{"compound": "SrB₂S₄", "space_group": "R3̄, No. 148", "method": "DFT-r2SCAN", "modulus of rigidity (G) [GPa]": 11, "Young's modulus [GPa]": 29}
{"compound": "Sr₅Si₂Bi", "space_group": "I4/mcm, No. 140", "method": "DFT-r2SCAN", "bulk modulus [GPa]": 34}
{"compound": "La₂Co₂O₃S₂(1 0 5) surface", "space_group": "I4/mmm, No. 139", "method": "DFT-r2SCAN", "E_surf [J m-2]": 0.79}
{"compound": "Cd₃Se₂S", "space_group": "P3m1, No. 156", "method": "QSGW", "lowest direct quasiparticle bandgap at the QSGW level [eV]": 2.30}
{"compound": "ZrSnO4", "space_group": "P2/c", "method": "r2SCAN, harmonic", "lowest zone-center optical phonon frequency from r2SCAN (imaginary modes shown as negative) [cm^-1]": 134, "max. phonon frequency at q = 0 (r2SCAN, without NAC) [cm^-1]": 750, "lowest wavenumber of the cell-doubling phonons calculated with r2SCAN (negative if imaginary) [cm^-1]": 71, "most negative vibrational frequency with the r2SCAN meta-GGA (0 if all frequencies are real) [cm^-1]": 0, "upper limit of the r2SCAN phonon spectrum [cm^-1]": 757, "mode-averaged phonon frequency ω_avg from the r2SCAN meta-GGA [cm^-1]": 370}
{"compound": "quadruple perovskite BiCu₃Mn₄O₁₂", "method": "DFT-r2SCAN", "net spin moment [Bohr magnetons per atom]": 0.50}
{"compound": "Zn₄O₃S", "space_group": "I4̄2m, No. 121", "method": "DFT-HSE06", "computed Eg (direct) [eV]": 2.35}
{"compound": "ScFeAl", "space_group": "Amm2, No. 38", "method": "DFT-r2SCAN", "bulk modulus [GPa]": 103}
{"compound": "NdMgNi₄H₇", "space_group": "F4̄3m, No. 216", "method": "DFT-r2SCAN", "formation energy [eV atom⁻¹]": -0.26}
{"compound": "Y₅Mo₂O₁₂", "space_group": "C2, No. 5", "method": "r2SCAN+U", "crystallographic density Dx [g cm⁻³]": 5.48, "energy above the lowest-energy combination of other phases [meV atom⁻¹]": -6}
{"compound": "MgB₂O₄", "space_group": "Pbcn, No. 60", "method": "r2SCAN+rVV10", "net spin moment [Bohr magnetons per atom]": 0.00}
{"compound": "CaGeF6", "space_group": "R-3", "method": "AFQMC on cohesion (against r2SCAN)", "AFQMC correction to the cohesive energy [eV atom⁻¹]": -0.08}
{"compound": "NaYMgWO6", "space_group": "P21", "system": "(001) surface", "method": "DFT-r2SCAN", "E_surf [J m-2]": 0.90}
{"compound": "MnAl2Si", "space_group": "P63/mmc", "method": "OFR2", "crystallographic density Dx [g cm⁻³]": 4.21, "D(EF) [per eV per atom]": 0.42}
{"compound": "Mg₂Ni₂H₅(0 0 1) surface", "space_group": "P4/mmm, No. 123", "system": "spin-unpolarized", "method": "DFT-PBEsol", "vacuum work function [eV]": 3.47}
{"compound": "V₂Mn₃Ga", "space_group": "Cmmm, No. 65", "method": "DFT-r2SCAN", "volume per atom [A^3/atom]": 13.7}
{"compound": "half-Heusler ScPdSb", "space_group": "F-43m", "method": "r2SCAN+rVV10", "crystallographic density Dx [g cm⁻³]": 7.19, "energy above the lowest-energy combination of other phases [meV atom⁻¹]": -187, "cohesive energy Ec [eV atom⁻¹]": 4.96}
{"compound": "Li₂CdGeS₄", "space_group": "I4̄, No. 82", "experimental value": "Li2CdGeS4 (Pmn21): volume = 21.10 Å³/atom (296 K, diffraction)", "method": "DFT-r2SCAN", "volume per atom [A^3/atom]": 21.5}
{"compound": "GdInO₃", "space_group": "P6₃cm, No. 185", "experimental value": "volume = 14.27 Å³/atom (273 K, diffraction)", "method": "DFT-r2SCAN", "volume per atom [A^3/atom]": 14.4}
{"compound": "Na2GaH5", "space_group": "I41/amd", "method": "DFT-r2SCAN", "net spin moment [Bohr magnetons per atom]": 0.00}
{"compound": "In₂AsP(0 0 1) surface", "space_group": "P4̄m2, No. 115", "method": "DFT-r2SCAN", "E_surf [J m-2]": 0.85}
{"compound": "Sc₅Se₂(1 0 0) surface", "space_group": "C2/c, No. 15", "method": "DFT-r2SCAN", "vacuum work function [eV]": 3.21}
{"compound": "BaAs₂P", "space_group": "C2, No. 5", "method": "DFT-HSE06", "computed Eg [eV]": 1.02}
{"compound": "MnZn2Ga", "space_group": "P4/mmm", "system": "double counting: following, bands: r2scan, kelvin: 600", "method": "r2SCAN+DMFT at 600 K, paramagnetic", "paramagnetic DMFT band gap [eV]": 0.0, "maximum single-axis long-lived local moment of the paramagnetic phase from DMFT [Bohr magnetons]": 3.02, "maximum instantaneous local moment along a single axis (DMFT) [Bohr magnetons]": 3.32}
{"compound": "Fe₃Al₂B₂(1 0 1) surface", "space_group": "Cmmm, No. 65", "method": "DFT-r2SCAN", "E_surf [J m-2]": 1.93}
{"compound": "Ni₂O(SO₄)", "space_group": "I4₁/amd, No. 141", "system": "(1 1 2) surface plane", "method": "r2SCAN+U", "ionization potential (IP) [eV]": 5.90}
{"compound": "Bi2Sn2S5", "space_group": "P-3m1", "method": "r2SCAN+rVV10", "formation energy [eV atom⁻¹]": -0.43}
{"compound": "FeBi₂", "space_group": "I4/mcm, No. 140", "method": "DFT-r2SCAN", "bulk modulus [GPa]": 67}
{"compound": "Na₄CuO₃", "space_group": "Cc, No. 9", "method": "r2SCAN+U", "modulus of rigidity (G) [GPa]": 18, "Young's modulus [GPa]": 48}
{"compound": "MnPd₃O₈", "space_group": "P2/m, No. 10", "method": "DFT-r2SCAN", "remark": "the magnetic order is undecided", "maximum local moment m_max [Bohr magnetons]": 2.45, "μ_0M_s [T]": 0.00, "energy by which FM order is favored over the best competing order [meV per magnetic atom]": -7}
{"compound": "KNi₂S₂", "space_group": "I4/mmm, No. 139", "system": "spin-unpolarized", "method": "DFT-r2SCAN", "formation energy [eV atom⁻¹]": -0.70}
{"compound": "AgAlTe₂(1 0 1) surface", "space_group": "I4̄2d, No. 122", "method": "DFT-r2SCAN", "E_surf [J m-2]": 0.33}